First-principles data

Q: What does r2SCAN give for Y₅GeP₄ (I4/m)?
A: The band center ε_3p − EF of occupied P states is -2.05 eV.

Task: estimate the r2SCAN result for BiFeY₄ (C2/c).
Answer: density of states at the Fermi level with spin-orbit coupling 0.49 per eV per atom

Task: estimate the r²SCAN+rVV10 result for GeS (I4/m).
Answer: volume 24.6 Å³ per atom
In experiments on GeS (Pnma), the volume is 20.48 Å³/atom (diffraction).

Task: estimate the r2SCAN result for In₉ScY₂ (P4/mmm).
Answer: ρλ product along the least favorable axis 12.8 ×10⁻¹⁶ Ω m²

Task: estimate the r²SCAN+rVV10 result for Y₆Si₂SbSe₃ (C2/m).
Answer: C11 159 GPa, C12 27.5 GPa, C13 28.6 GPa, C22 134 GPa, C23 59.5 GPa and C33 131 GPa

Q: What does r2SCAN give for Al₂MgBaSi (Imm2)?
A: The interband ε2 at 0.5 eV is 45, the interband ε2 at 0.75 eV is 26, the interband ε2 at 1 eV is 21, the interband ε2 at 1.25 eV is 21, the interband ε2 at 1.5 eV is 19 and the interband ε2 at 2 eV is 22.

Task: estimate the r²SCAN + spin-orbit coupling result for BaPtS3 (P63/mmc).
Answer: magnitude of the valence-band spin splitting 0.00 meV, coefficient α of the SOC-induced valence-band spin splitting 0.00 eV Å, SOC-induced conduction-band spin splitting 0.00 meV and k-linear conduction-band spin-splitting coefficient 0.00 eV Å

Q: What does r2SCAN give for Rh₂Ca₂GeSi (P4mm)?
A: The average atomic basin volume of calcium from Bader analysis is 15.0 Å³, the average atomic basin volume of rhodium from Bader analysis is 19.5 Å³, the average atomic basin volume of germanium from Bader analysis is 26.5 Å³ and the average atomic basin volume of silicon from Bader analysis is 23.7 Å³.

Task: estimate the r2SCAN result for In₂VTi (P4/mmm).
Answer: DOS at the Fermi level 0.61 per eV per atom

Task: estimate the r²SCAN+rVV10 result for MnFr₂S₂ (Ibam).
Answer: conduction-band effective mass 0.30 m0

Task: estimate the r2SCAN result for TlNa₂K₃F₉ (P3̄m1).
Answer: nearest-neighbour Tl–F distance 2.14 Å, nearest-neighbour Na–F distance 2.16 Å and nearest-neighbour K–F distance 2.86 Å

Q: What does r2SCAN give for InPrO₃ (Pnma)?
A: The average Bader charge of Pr is 2.21 e, the average Bader charge of In is 1.93 e and the average Bader charge of O is -1.38 e.